{"formula": "As1 Cs3", "sg": "P6_3cm", "xc": "optB88-vdW", "cell length a [Å]": 10.734, "unit cell dimension c [Å]": 11.164, "observed": "a = 10.783, c = 11.147 Å (293 K, diffraction)"}
{"formula": "CdSiP2", "sg": "I-42d", "xc": "LAK", "cell length a [Å]": 5.769, "unit cell dimension c [Å]": 10.533, "observed": "a = 5.678 Å"}
{"formula": "ordered scheelite-type Bi3FeMo2O12", "xc": "PBE", "cell length a [Å]": 17.089, "unit-cell parameter b [Å]": 11.888, "unit cell dimension c [Å]": 5.341, "lattice angle β [deg]": 107.65}
{"formula": "I4 Si1", "sg": "Pa-3", "xc": "revPBE", "remark": "it relaxed far from the starting structure", "cell length a [Å]": 15.654, "observed": "a = 11.99 Å (cubic, X-ray diffraction)"}
{"formula": "2H-GaS", "xc": "HSE06+D3", "cell length a [Å]": 3.558, "unit cell dimension c [Å]": 15.236, "observed": "a = 3.587, c = 15.492 Å (quoted experimental value)"}
{"formula": "orthorhombic perovskite TbScO3", "xc": "SCAN", "cell length a [Å]": 5.701, "unit-cell parameter b [Å]": 7.905, "unit cell dimension c [Å]": 5.414, "observed": "a = 5.454, b = 5.723, c = 7.915 Å (orthorhombic perovskite, single crystal, Pbnm setting, on the paper's own axes)"}
{"formula": "B2 ScRh", "sg": "Pm-3m", "xc": "BEEF-vdW", "cell length a [Å]": 3.238, "observed": "a = 3.206 Å (CsCl type)"}
{"formula": "ordered Ba0.5Sr0.5TiO3", "sg": "Fm-3m", "xc": "r2SCANh", "cell length a [Å]": 7.881}
{"formula": "Cr1 Cs2 O4", "sg": "Pnma", "xc": "SCAN", "cell length a [Å]": 8.417, "unit-cell parameter b [Å]": 6.269, "unit cell dimension c [Å]": 11.158, "observed": "a = 8.363, b = 6.226, c = 11.135 Å (diffraction, on the paper's own axes)"}
{"formula": "antifluorite Na2O", "xc": "vdW-DF-cx", "cell length a [Å]": 5.577, "observed": "a = 5.56 Å (fcc, 298 K)"}
{"formula": "chalcopyrite CdSiAs2", "sg": "I-42d", "xc": "vdW-DF3-opt2", "cell length a [Å]": 5.924, "unit cell dimension c [Å]": 11.003, "observed": "a = 5.884, c = 10.882 Å (chalcopyrite, 298 K)"}
{"formula": "Eu1 Mg2 Sb2", "sg": "P-3m1", "xc": "r2SCANh", "cell length a [Å]": 4.700, "unit cell dimension c [Å]": 7.753, "observed": "a = 4.695, c = 7.724 Å (X-ray diffraction)"}